First-principles data

compound & symmetry & system & theory & cell volume per atom [Å³ per atom] & observed \\
\hline
InGa$_7$Se$_5$S$_3$ & P3m1 & -4.5% biaxial strain in the (0001) plane & HSE06+D3 & 23 & - \\
SrTiO$_3$ & R$\bar{3}$c & - & PET-OMat-S (machine-learned potential) & 12 & SrTiO3 (Pm-3m): volume = 11.91 Å³/atom (diffraction) \\
YFeIrSi$_2$ & I$\bar{4}$m2 & -2% biaxial strain in the (001) plane & HISS+SOC & 15 & - \\
delafossite ScCuO$_2$ & R$\bar{3}$m & +3% biaxial strain in the (0001) plane & PBEsol & 13 & unstrained ScCuO2 (R-3m): volume = 12.75 Å³/atom (diffraction) \\
BaNa2GeSSe3 & P1 & - & r2SCAN & 27 & - \\
Nb$_3$Ag & Pm$\bar{3}$n & - & HSE06 & 18 & - \\
Sr$_3$Bi$_2$O$_8$ & R$\bar{3}$m & - & PBEsol & 17 & - \\
MgZrCo$_2$ & Fm$\bar{3}$m & +4.5% biaxial strain in the (110) plane & PET-OMat-S (machine-learned potential) & 15 & - \\
TeO$_2$ & P4$_2$/mbc & - & PET-OMAD-S+D3(BJ) (machine-learned potential) & 15 & TeO2 (P41212): volume = 14.66 Å³/atom (diffraction) \\
Ti2SnSe6 & P-31m & - & r2SCAN+D3(BJ) & 23 & - \\
Co2CuIn2 & I4/mmm & +1.2% uniaxial strain along [100] & PET-OMat-S (machine-learned potential) & 15 & - \\
Pd$_2$CuSn$_4$ & R$\bar{3}$m & +2% biaxial strain in the (11-20) plane & PBEsol & 21 & - \\
Si$_2$CN$_4$ & Aea2 & -1.5% biaxial strain in the (010) plane & PBEsol & 13 & - \\
InB3N2P2 & Pm & - & PBEsol & 15 & - \\
C$_5$FeO$_5$ & C2/c & at 1 GPa & r2SCAN+D3(BJ) & 14 & C5FeO5 (C2/c) at ambient pressure: volume = 16.01 Å³/atom (diffraction) \\
YIn$_5$AlN$_7$ & R3m & -1% biaxial strain in the (0001) plane & PBEsol & 12 & - \\
CsCl-type InTe & - & at 3 GPa & LDA & 25 & InTe (Fm-3m) at ambient pressure: volume = 29.22 Å³/atom (diffraction) \\
Bi$_2$CF$_2$ & P$\bar{3}$m1 & - & PBEsol & 17 & - \\
PtNb2S6 & P1 & - & r2SCAN+D3(BJ) & 19 & - \\
Pb$_5$SnS$_5$Se & Pm & -2% uniaxial strain along [100] & r2SCAN & 27 & - \\
D0a MoNi$_3$ & - & +2.4% biaxial strain in the (001) plane & PBEsol & 12 & unstrained MoNi3 (Pmmn): volume = 11.90 Å³/atom (diffraction) \\
Pb$_5$CdSe$_3$Te$_3$ & P3m1 & -1.5% biaxial strain in the (11-20) plane & HSE06 & 30 & - \\
NaLiV$_2$Se$_3$S & C2/m & +1.5% biaxial strain in the (001) plane & HSE06 & 17 & - \\
Mg$_4$Sc$_5$Ni & P4/mmm & +2% uniaxial strain along [001] & PBEsol & 21 & - \\